{"formula": "AgCuO4", "sg": "Imma", "case": "+1% uniaxial strain along [010]", "xc": "DFT-LDA", "near-Fermi-level density of states (DOS, window half-width ≈ 0.4 eV) [states/eV per atom]": 0.759, "highest spin magnetic moment among all atomic sites [μ_B]": 0.009}
{"formula": "ordered Sn0.5Si0.5O2", "sg": "P2", "xc": "BLYP", "average electron effective mass [m_0]": 0.49}
{"formula": "W3ReSe2Te6", "sg": "Pm", "xc": "DFT-LDA", "remark": "doubtful: it includes the strain energy of another functional's geometry", "formation energy per atom [eV/atom]": -0.12}
{"formula": "LaCrTeO6", "sg": "P-31c", "case": "+1.5% uniaxial strain along [11-20]", "xc": "MACE-MPA-0 (machine-learned potential)", "strain energy [meV/atom]": 1.552, "σ_uniaxial (tensile > 0) [GPa]": 2.451}
{"formula": "ordered W0.5Mo0.5S2", "sg": "Pm", "case": "-1% biaxial strain in the (001) plane", "xc": "DFT-LDA", "directional harmonic mean hole mass ⟨1/m_h*⟩⁻¹ [m_0]": 0.690}
{"formula": "Fe2Co2N", "sg": "P4/mmm", "case": "+1.6% biaxial strain in the (001) plane", "xc": "GGA-PBEsol", "magnetization M [μB/atom]": 1.58}
{"formula": "ZrMoN2 (zirconium molybdenum nitride)", "sg": "P4/mmm", "xc": "DFT-LDA", "near-Fermi-level density of states (DOS, window half-width ≈ 0.2 eV) [states/eV per atom]": 0.658, "Fermi-surface average of v_F [10⁵ m/s]": 4.916}
{"formula": "YSc2N3", "sg": "I4/mmm", "case": "-1.5% biaxial strain in the (110) plane", "xc": "AM05", "atomic volume [Å^3/atom]": 12.1}
{"formula": "zavaritskite (BiOF)", "xc": "SevenNet-l3i5+D3(BJ) (machine-learned potential)", "formation energy per atom [eV/atom]": -1.92}
{"formula": "WGeTi", "sg": "C2/m", "xc": "GGA-PBEsol", "atomic volume [Å^3/atom]": 15.9}
{"formula": "chalcopyrite CdSiAs2", "case": "+1.5% biaxial strain in the (001) plane", "xc": "PBE+D3(BJ)", "strain energy [meV/atom]": 2.626, "average in-plane stress (σ_xx + σ_yy)/2 (tensile > 0) [GPa]": 1.133}
{"formula": "BiRuO3 (bismuth ruthenium oxide)", "sg": "R3c", "xc": "GGA-PBE", "near-Fermi-level density of states (DOS, window half-width ≈ 0.2 eV) [states/eV per atom]": 0.695, "G_Hill [GPa]": 51.89, "aggregate Young's modulus Y (VRH) [GPa]": 138.7, "single-crystal elastic constant C11 [GPa]": 264.7, "single-crystal elastic constant C12 [GPa]": 186.5, "single-crystal elastic constant C13 [GPa]": 97.24}
{"formula": "ordered WS0.5Se1.5", "sg": "P3m1", "case": "+0.75% biaxial strain in the (0001) plane", "xc": "PBE+D3(BJ)", "remark": "without LO-TO splitting", "highest phonon wavenumber at q = 0 (without LO–TO splitting) [cm-1]": 409}
{"formula": "AgCrS2 (silver chromium sulfide)", "sg": "C2/m", "case": "+1.2% biaxial strain in the (001) plane", "xc": "GGA-PBEsol", "highest spin magnetic moment among all atomic sites [μ_B]": 2.602, "strain energy [meV/atom]": 2.545, "average in-plane stress (σ_xx + σ_yy)/2 (tensile > 0) [GPa]": 1.977, "experiment": "AgCrS2 (R3m): ordered moment = 2.66 μB (for Cr, at 1.5 K, by neutron diffraction, on a powder)"}
{"formula": "RhAl2Ni intermetallic", "sg": "P3m1", "xc": "GGA-PBE", "near-Fermi-level density of states (DOS, window half-width ≈ 0.2 eV) [states/eV per atom]": 0.645, "Fermi-surface average of v_F [10⁵ m/s]": 3.761, "direction-averaged Drude plasma frequency [eV]": 4.889, "ω_p (basal plane) [eV]": 5.526, "Drude ħω_p (c-axis component) [eV]": 3.260, "direction-averaged resistivity scaling figure of merit (ρ_0λ) [10⁻¹⁶ Ω m²]": 9.696}
{"formula": "Ta2O5 (tantalum oxide)", "sg": "Pmmn", "case": "-1.5% biaxial strain in the (100) plane", "xc": "GGA-PBE", "average electron effective mass [m_0]": 0.41}